DFT results

We ran r2SCAN meta-GGA on HoOF [R-3m] (remark: 4f levels left out) and found that its calculated minimum direct band gap is 5.64 eV.
We ran HSE06 hybrid DFT on matsubaraite (Ti5Sr4Si4O22) [C2/m] and found that its calculated minimum direct band gap is 3.58 eV.
When Ca2HoTaO6 [P21/c] is calculated with r2SCANh (remark: 4f levels left out), the calculated minimum direct band gap is 5.54 eV and the calculated Eg^SOC is 5.42 eV.
When RbThF5 [P21/c] is calculated with HSE06 hybrid DFT, the calculated minimum direct band gap is 9.23 eV.
When Zn2SiS4 [I-4] is calculated with r2SCANh, the calculated minimum direct band gap is 4.01 eV, the density ρ is 3.40 g/cc and the E_hull (compound itself excluded from the hull) is 27 meV per atom.
We ran HSE06 hybrid DFT on Sr2Si5N8 [Pmn21] and found that its calculated minimum direct band gap is 4.50 eV and its calculated Eg^SOC is 4.46 eV. Experiment gives it an optical gap of 4.68 eV (at an unstated temperature, by diffuse reflection, on a powder) and an optical gap of 4.4 eV (approximate, reflection spectrum).
When BaSrMgAs2 [Cmc21] is calculated with r2SCAN+rVV10, the calculated minimum direct band gap is 1.44 eV.
When NbTiLaO6 [P312] is calculated with HSE06 hybrid DFT, the calculated minimum direct band gap is 5.14 eV.
We ran HSE06 hybrid DFT on AlBiTeO6 [P312] and found that its calculated minimum direct band gap is 4.01 eV.
We ran HSE06+D3 on BiSbTeSe2 [R3m] and found that its calculated minimum direct band gap is 0.52 eV, its density ρ is 7.35 g/cc and its E_hull (compound itself excluded from the hull) is -3 meV per atom. In the lab, BiSbTeSe2 (alloy, R-3m) shows a band gap of 0.16 eV (300 K, onset of infrared transmittance).
We ran HSE06 hybrid DFT on HfZnO3 [R-3c] and found that its calculated minimum direct band gap is 5.28 eV.
We ran HSE06 hybrid DFT on Nb2BaO6 [Pmma] and found that its calculated minimum direct band gap is 3.89 eV. In the lab, Nb2BaO6 (C2221) shows a band gap of 3.77 eV (powder, diffuse reflectance).
When Ag3AuO2 [R-3m] is calculated with HSE06 hybrid DFT, the calculated minimum direct band gap is 1.60 eV.
We ran HSE06+D3 on Bi2GeTe4 [R-3m] and found that its calculated minimum direct band gap is 0.77 eV, its calculated Eg^SOC is 0.06 eV, its density ρ is 7.82 g/cc and its E_hull (compound itself excluded from the hull) is 6 meV per atom. Experiment gives it a band gap of 0.23 eV, a band gap of 0.18 eV and a density of 7.54 g/cm³ (hexagonal).
When Ba2ZnWO6 [Fm-3m] is calculated with r2SCAN0, the calculated minimum direct band gap is 5.72 eV, the density ρ is 7.79 g/cc and the E_hull (compound itself excluded from the hull) is -20 meV per atom.
When c-ZrO2 is calculated with HSE06 hybrid DFT, the calculated minimum direct band gap is 5.40 eV. Experimentally, ZrO2 (monoclinic, P21/c) has a smallest direct gap of 5.3 eV (electron energy loss spectroscopy).
We ran HSE06 hybrid DFT on InMgAgSe3 [Cm] and found that its calculated minimum direct band gap is 1.25 eV.
We ran HSE06 hybrid DFT on K3SbS4 [I-43m] and found that its calculated minimum direct band gap is 3.45 eV and its calculated Eg^SOC is 3.36 eV.
We ran HSE06 hybrid DFT on Bi3PrSe6 [P21/m] (remark: 4f levels left out) and found that its calculated minimum direct band gap is 1.57 eV.
When Cd2SiO4 [Imma] is calculated with HSE06 hybrid DFT, the calculated minimum direct band gap is 3.01 eV.
We ran HSE06+D3 on AlZn2AgTe4 [I-42m] and found that its calculated minimum direct band gap is 2.21 eV, its density ρ is 5.68 g/cc and its E_hull (compound itself excluded from the hull) is 5 meV per atom.
When W2AgYO8 [C2/m] is calculated with HSE06 hybrid DFT, the calculated minimum direct band gap is 4.61 eV, the calculated Eg^SOC is 4.54 eV, the density ρ is 7.49 g/cc and the E_hull (compound itself excluded from the hull) is 3 meV per atom.
We ran HSE06 hybrid DFT on Cd3BeS4 [I-42m] and found that its calculated minimum direct band gap is 2.70 eV, its calculated Eg^SOC is 2.67 eV, its density ρ is 4.46 g/cc and its E_hull (compound itself excluded from the hull) is 38 meV per atom.
When rock-salt MnTe [Fm-3m] is calculated with HSE06 hybrid DFT, the calculated minimum direct band gap is 1.86 eV. As measured, MnTe (NiAs type, P63/mmc) has a smallest direct gap of 1.3 eV (approximate).